- YNbSe4 (yttrium niobium selenide) [C2/c, No. 15], +2% (010) biaxial strain: PET-MAD-S 1.6 (machine-learned potential) volume 25.5 Å³ per atom
- orthorhombic-I zirconium dioxide: PBEsol volume 11.1 Å³ per atom [measured: ZrO2 (P21/c): volume = 11.88 Å³/atom (diffraction)]
- Zr5Al [Cmmm]: PBEsol volume 21.0 Å³ per atom
- intermetallic TiAgAl5 [P4/mmm, No. 123]: SG4 volume 16.8 Å³ per atom
- intermetallic ZrPtCoZn [I-4m2, No. 119]: PBEsol volume 14.9 Å³ per atom
- SbTaO4 [Cmc2_1, No. 36]: SevenNet-0+D3(BJ) (machine-learned potential) volume 13.8 Å³ per atom [measured: SbTaO4 (Pnna): volume = 13.37 Å³/atom (diffraction)]
- intermetallic ScZrCu4Ga2 [P-6m2, No. 187]: MACE-MPA-0 (machine-learned potential) volume 15.6 Å³ per atom
- beta-bismuth tetratitanate, +1% [010] uniaxial strain: HSE06 volume 12.2 Å³ per atom [measured: unstrained Bi2Ti4O11 (C2/m): volume = 12.24 Å³/atom (diffraction)]
- TaNbAsP [Pmm2]: r2SCAN-L volume 16.8 Å³ per atom
- Y6Al2C (yttrium aluminum carbide) [Fm-3m, No. 225]: PET-OMAD-S (machine-learned potential) volume 24.6 Å³ per atom
- ordered PtSe1.5Te0.5 [P3m1, No. 156]: HSE06+D3(BJ) volume 19.9 Å³ per atom
- RuRh2In [Fm-3m]: HSE06 volume 15.8 Å³ per atom